First-principles data

SrRuO3 in P21/m / MACE-MPA-0 (machine-learned potential) / G_VRH: 48.70 GPa / modulus of elasticity (Hill average): 128.5 GPa / ν (Hill average): 0.319 / polycrystalline P-wave velocity: 5.626 km s⁻¹ / isotropic aggregate V_S: 2.898 km s⁻¹ / θ_D from elastic constants: 405.2 K; vs measured: SrRuO3 (Pnma): shear modulus = 60.1 GPa (sound velocities), Young's modulus = 161 GPa (sound velocities), Poisson's ratio = 0.343 (polycrystal, 97% dense, ultrasonic pulse-echo), longitudinal speed of sound = 6.312 km/s (polycrystal, 295 K, experimental column of Table IV), transverse speed of sound = 3.083 km/s (polycrystal, 295 K, experimental column of Table IV); SrRuO3 (orthorhombic distorted perovskite, Pnma): Debye temperature = 368 K (ceramic, calorimetric, thermal relaxation calorimetry)
Ca2ZnNSb in P21/m, monoclinic / HSE06 / shortest Sb–neighbor distance in the first coordination shell: 2.574 Å / d_max from Sb to its first coordination shell: 2.574 Å
PdNiCuSn in Pmmm, orthorhombic / HSE06 / formation enthalpy: -0.3 eV per atom
BiAsSe2Te in R-3m, rhombohedral / PET-OMat-S+D3(BJ) (machine-learned potential) / formation enthalpy: -0.2 eV per atom
Tl5Sn3 in P4/mmm, tetragonal / optB88-vdW / formation enthalpy: 0.0 eV per atom
CdHg3MgSe5 in Imm2, orthorhombic, external pressure of 4.5 GPa / HSE06 / calculated min. direct gap: 0.947 eV / median photon energy hν for optical transitions: 5.245 eV
Cd2Hg2S3Se in Pm, monoclinic, -2.25% (010) biaxial strain / LDA / total energy per atom referenced to zero strain: 5.511 meV/atom / ⟨σ_∥⟩ (tension positive): -1.485 GPa
Zr6RuS in P-1, triclinic / PBEsol (remark: without LO-TO splitting) / maximum zone-center phonon frequency (no LO-TO splitting): 457 1/cm
SrGeZnSb2 in Cmc21, orthorhombic / PET-MAD-S 1.6 (machine-learned potential) / compression modulus: 42 GPa
wurtzite InAs in P63mc, hexagonal / PBE0 / V/N: 28 Å³ per atom; vs measured: InAs (F-43m): volume = 27.79 Å³/atom (diffraction)
Pb3ZnSe4 in P-43m, cubic / HSE06 / calculated min. direct gap: 1.628 eV / median photon energy hν for optical transitions: 4.750 eV
K2GeCl6 in I4/m, tetragonal / TPSSh / calculated E_g: 3.1 eV